Computed values

Within PBE+D3, a 2D sheet of rhombohedral B4N3P in R-3m (2-layer stack) is found to have an E_vac − E_VBM of 5.97 eV.

Within PBE+U+D3(BJ)-ATM, a Va(O)^{0} center (next to 1 Cu and 3 Sc) in trigonal AlCu2O4Sc in P-3m1 (32-atom supercell) is found to have a computed widest DOS gap near the Fermi level EF of 1.287 eV and a computed HOMO-LUMO energy gap ΔEHL of 1.287 eV.

CuPt-type GaAs0.5Sb0.5 was studied in AM05 (remark: doubtful), where its density of states within about 0.2 eV of the Fermi energy equals 0.030 states/eV per atom.

Within DFT-r2SCAN, rhombohedral AlLaO3 (11-20) in R-3c (8.0 Å slab) is found to have an E_vac − E_VBM of 6.36 eV.

rhombohedral MgO3Si in R32 was studied in MACE-MPA-0 (machine-learned potential), where its volume equals 8.9 Å³ per atom. Measurements on MgO3Si (Pbca) find a volume of 10.43 Å³/atom (diffraction).

monoclinic InN6Sc5 in C2/m was studied in rSCAN (remark: doubtful: it includes the strain energy of another functional's geometry), where its formation enthalpy equals -1.82 eV/atom.

Within DFT-PBEsol, rock-salt InP in Fm-3m is found to have a formation enthalpy of -0.04 eV/atom. In experiments on InP (F-43m), the formation enthalpy is -88.7 kJ/mol, or -0.46 eV/atom (298 K).

Within DFT-PBEsol, C16 NiZr2 (1 0 1) in I4/mcm (10.2 Å slab) (remark: doubtful: it includes the strain energy of another functional's geometry) is found to have a surface energy γ of 1.96 J/m².

Within DFT-PBEsol, trigonal LiNiOS (11-20) in P3m1 (6.0 Å slab) is found to have a mean distance to the closest neighbouring atom of 1.926 Å, a slab thickness d between the centres of the outermost atoms of 5.336 Å and a shortest interatomic contact of 1.851 Å.

Within DFT-PBE, orthorhombic Nb3V (1 0 0) in Pmma (4.8 Å slab) is found to have a density of states within about 0.2 eV of the Fermi energy of 0.925 states/eV per atom.

A Ge(Zr)^{0} center (site 2 of 2) in tetragonal ordered ZrGe0.5Si0.5O4 in I-4 (24-atom supercell, elemental reference states) was studied in DFT-PBE (remark: doubtful: it includes the strain energy of another functional's geometry), where its formation enthalpy equals 8.12 eV.

A (1 1 0) slab of tetrataenite (FeNi) (7.1 Å slab) was studied in DFT-PBE, where its density of states within about 0.2 eV of the Fermi energy equals 1.118 states/eV per atom and its maximum local spin moment equals 2.930 μ_B.

Ti2ZrNbSi8 in Cm was studied in SevenNet-l3i5 (machine-learned potential), where its volume equals 15.1 Å³ per atom.

Within PET-MAD-S 1.6 (machine-learned potential), tetragonal ordered HfTa0.5Nb0.5C2 in P4/mmm (remark: without LO-TO splitting) is found to have a top zone-centre optical mode of 646 cm^-1.

rhombohedral C2TaTi in R-3m was studied in DFT (LDA) (remark: doubtful: it includes the strain energy of another functional's geometry), where its formation enthalpy equals -0.92 eV/atom.

Within DFT-PBEsol, a neutral O vacancy (next to 2 Fe) in FeScO3 in R32 (40-atom cell) is found to have a computed widest DOS gap near the Fermi level EF of 0.372 eV and a computed HOMO-LUMO energy gap ΔEHL of 0.128 eV.